{"compound": "TaCoSr₂O₆", "space_group": "P-62c", "method": "DFT-r2SCAN", "crystal density [g/cc]": 6.98, "decomposition energy (negative if stable) [meV per atom]": -24, "cohesive energy of the solid [eV atom⁻¹]": 6.17}
{"compound": "Be₄As₂O(11-20)", "space_group": "R-3", "method": "r2SCAN+rVV10", "specific surface energy [J/m²]": 0.6}
{"compound": "AlBa₂KO₄", "space_group": "P2₁3", "method": "DFT-HSE06", "calculated energy gap [eV]": 5.0}
{"compound": "ordered GaSb₀.₂₅As₀.₇₅", "space_group": "P-43m", "method": "r2SCAN+rVV10", "cell volume per atom [Å3/atom]": 24}
{"compound": "chalcopyrite-type BeSiP₂", "system": "anion: P", "method": "DFT-r2SCAN", "hydrolysis energy (forming PH₃) [eV per H₂O]": -1.91}
{"compound": "Nb₃HfPb₃TlO₁₃", "space_group": "R3", "method": "DFT-r2SCAN", "bulk modulus B [GPa]": 101}
{"compound": "SrBa₂Cs₂O₄", "space_group": "R-3m", "method": "r2SCAN+rVV10", "cell volume per atom [Å3/atom]": 23}
{"compound": "TiSi5O12", "space_group": "P2", "method": "DFT-HSE06", "calculated energy gap [eV]": 6.4}
{"compound": "Hg4Zn3BeSe8", "space_group": "P1", "method": "G0W0 with spin-orbit coupling", "calculated energy gap [eV]": 1.3}
{"compound": "zinc metagermanate ilmenite", "method": "r2SCAN+rVV10, averaged at 300 K", "⟨mh*⟩ [m_e]": 2.97}
{"compound": "AlP (aluminum phosphide)", "space_group": "R-3", "method": "DFT-r2SCAN", "crystal density [g/cc]": 2.07, "cohesive energy of the solid [eV atom⁻¹]": 4.07, "expt.": "AlP (F-43m): cohesive energy = 4.21 eV per atom (atomisation enthalpy); AlP (zincblende, F-43m): density = 2.42 g/cm³ (298 K)"}
{"compound": "Pb₂RbI₄Br", "space_group": "C2/m", "method": "vdW-DF3-opt2", "formation energy [eV atom⁻¹]": -0.9}
{"compound": "zinc-blende indium bismuthide", "method": "r2SCAN+rVV10", "magnetization M [Bohr magnetons per atom]": 0.0}
{"compound": "TaTi₇Cu₆La₂O₂₄", "space_group": "R-3", "method": "DFT-r2SCAN", "elastic shear modulus [GPa]": 109, "Young's modulus E [GPa]": 280}
{"compound": "monoclinic gallium(III) sulfide", "space_group": "Cc", "method": "r2SCAN+rVV10", "crystal density [g/cc]": 3.65, "decomposition energy (negative if stable) [meV per atom]": -36, "cohesive energy of the solid [eV atom⁻¹]": 3.87, "expt.": "density = 3.6 g/cm³, cohesive energy = 3.92 eV per atom (heats of formation)"}
{"compound": "CaBi₂Ta₂O₉ (calcium bismuth tantalate)", "space_group": "Cmc2₁", "method": "DFT-HSE06", "calculated minimum vertical gap between the valence and conduction bands [eV]": 4.30, "calculated E_gap with SO coupling [eV]": 4.04}
{"compound": "NiCo(0001)", "space_group": "R-3m", "system": "slab: large", "method": "BEEF-vdW, on RPBE's structures", "ΔE_ads of O* (DFT, BEEF-vdW) [eV]": 0.26}
{"compound": "CrGa₂S₄", "space_group": "C2/m", "method": "r2SCAN+rVV10", "formation energy [eV atom⁻¹]": -0.8}
{"compound": "PdNi₅Ti₂", "space_group": "P3m1", "method": "DFT-r2SCAN", "magnetization M [Bohr magnetons per atom]": 0.0}
{"compound": "Ni₇CuLa₁₆O₃₂", "space_group": "P-1", "system": "element: O, u: Ni 0", "method": "r2SCAN+U with 0 eV on Ni", "energy to create one oxygen vacancy on a crystal facet [eV]": 3.36}
{"compound": "In14WN16", "space_group": "Pmn21", "method": "DFT-r2SCAN", "crystal density [g/cc]": 6.82, "decomposition energy (negative if stable) [meV per atom]": 30, "cohesive energy of the solid [eV atom⁻¹]": 3.92}
{"compound": "TiSc₂O₅", "space_group": "Cmc2₁", "method": "DFT-r2SCAN", "electronic contribution to the dielectric constant": 4.39, "frequency of the lowest Γ-point optical mode [cm-1]": 114, "ω_max(Γ) with LO–TO splitting [cm-1]": 858}
{"compound": "ordered Hf₀.₅Ti₀.₅O₂", "space_group": "P2/c", "method": "r2SCAN+U", "elastic shear modulus [GPa]": 73, "Young's modulus E [GPa]": 193}
{"compound": "NaSnOF3", "space_group": "P21/c", "method": "DFT-r2SCAN", "self-trapping energy for holes [eV]": 1.27, "ε_STH − ε_VBM [eV]": 2.83}
{"compound": "Y₂La₄O₉(001)", "space_group": "C2/m", "method": "G₀W₀@r2SCAN, with the vacuum from r2SCAN", "remark": "about 0.4 eV less on a face of like energy", "ionisation potential of the most stable crystal face from one-shot GW [eV]": 6.76}
{"compound": "Rh₃Co₃Ta₂", "space_group": "Im-3m", "system": "double counting: fixed, kelvin: 600", "method": "r2SCAN+DMFT at 600 K with a fixed double counting, paramagnetic", "calculated paramagnetic-phase band gap from dynamical mean-field theory [eV]": 0.0, "correlation-induced mass enhancement calculated with DMFT": 1.39, "γ per formula unit (DMFT) [mJ/(mol K²)]": 17.1, "DMFT long-time local moment along one axis in the paramagnetic state, maximum over sites [μ_B]": 0.25, "maximum DMFT instantaneous local moment √⟨m_z²⟩ [μ_B]": 1.44}
{"compound": "Sc₃KS₅", "space_group": "C2/m", "method": "DFT-HSE06", "calculated minimum vertical gap between the valence and conduction bands [eV]": 2.55}
{"compound": "3C-silicon carbide", "method": "r2SCAN, at 300 K with vibrations", "vibrationally corrected r²SCAN volume at 300 K [Å3/atom]": 10.43, "expt.": "volume = 10.35 Å³/atom (diffraction)"}
{"compound": "anti-ThCr2Si2-type BiLa₂O₂", "method": "DFT-r2SCAN", "elastic shear modulus [GPa]": 32, "Young's modulus E [GPa]": 82}
{"compound": "NiCo2AsTe2", "space_group": "P63/mmc", "system": "no spin", "method": "DFT-r2SCAN", "crystal density [g/cc]": 7.72, "cohesive energy of the solid [eV atom⁻¹]": 3.63, "density of states at the Fermi level [per eV per atom]": 0.356}
{"compound": "Rh₃SbTe₂(010)", "space_group": "Cmcm", "method": "DFT-r2SCAN", "r2SCAN molecular adsorption energy of H₂ [eV]": -0.13}
{"compound": "Sc₂ZrB₄Bi₂", "space_group": "P-3m1", "method": "DFT-r2SCAN", "cell volume per atom [Å3/atom]": 16}